First-principles data

When SnSiO<sub>4</sub> in No. 186 (on the lattice of GeSiO4) is calculated with PBE, the mean distance to the nearest neighbour is 1.582 Å and the mean distance from the Sn site to its 4 nearest neighbours is 1.807 Å.
We ran MACE-MPA-0 (machine-learned potential) on CuIn<sub>2</sub>Sn<sub>2</sub> in No. 15 (-1.5% uniaxial strain along [010]) and found that its energy relative to the unstrained cell is 0.628 meV/atom and its uniaxial stress, positive in tension is -0.572 GPa.
When alpha-WSi<sub>2</sub> (-2.25% biaxial strain in the (100) plane) is calculated with PET-OMat-S (machine-learned potential), the lowest optical phonon at the zone centre (negative if imaginary) is 263.2 cm⁻¹.
We ran SevenNet-l3i5+D3(BJ) (machine-learned potential) on LiTaO<sub>3</sub> in No. 63 and found that its volume is 14.2 Å³ per atom. When LiTaO3 (R3c) is measured, the volume is 10.56 Å³/atom (diffraction).
When CaH<sub>12</sub>O<sub>6</sub>Br<sub>2</sub> in No. 150 (+1% uniaxial strain along [0001]) is calculated with PBEsol, the mean electron effective mass is 0.40 electron masses.
When rhombohedral BiAlO<sub>3</sub> in No. 161 (-3% biaxial strain in the (0001) plane, other dimensions held) is calculated with PBEsol, the mean electron effective mass is 0.36 electron masses.
We ran rigid-ion Morse (force field) on Ca<sub>2</sub>TiSnO<sub>6</sub> in No. 123 and found that its shear modulus (Hill average) is 98.54 GPa, its Young's modulus (Hill average) is 247.2 GPa, its elastic constant C11 is 302.5 GPa, its elastic constant C12 is 104.3 GPa, its elastic constant C13 is 99.03 GPa and its elastic constant C33 is 300.7 GPa.
We ran PBEsol on D022 NbAl<sub>3</sub> in No. 139 (+1.2% uniaxial strain along [001]) and found that its volume is 15.8 Å³ per atom.
We ran LDA on Sc<sub>2</sub>GaAlO<sub>6</sub> in No. 187 (at 8 GPa) and found that its mean electron effective mass is 0.60 electron masses.
We ran LDA on rocksalt VC in No. 225 (+1.6% biaxial strain in the (001) plane, other dimensions held) and found that its density of states within about 0.2 eV of the Fermi level is 0.580 states/eV per atom and its mean Fermi velocity is 4.561 10⁵ m/s.
When BiSbSeTe<sub>2</sub> in No. 160 is calculated with HSE06, the computed band gap is 0.23 eV.
When Cu2InAlO4 in P-3m1 is calculated with WC (remark: without LO-TO splitting), the highest zone-center phonon frequency is 749 cm⁻¹.
We ran PBEsol on Pt7Ge2Si2 in P3m1 and found that its density of states within about 0.4 eV of the Fermi level is 0.260 states/eV per atom.
When NaMgBi in No. 129 is calculated with PET-MAD-S 1.6 (machine-learned potential), the shear modulus (Hill average) is 18.14 GPa, the Young's modulus (Hill average) is 44.56 GPa, the elastic constant C11 is 59.65 GPa, the elastic constant C12 is 5.44 GPa, the elastic constant C13 is 15.41 GPa and the elastic constant C33 is 54.23 GPa.
We ran PBE+U on CsCoNb<sub>2</sub>O<sub>7</sub> in No. 26 and found that its net magnetic moment is 0.00 μB per atom.
We ran revPBE on WTeO<sub>6</sub> in No. 99 (remark: doubtful: it includes the strain energy of another functional's geometry) and found that its formation energy is -1.21 eV per atom.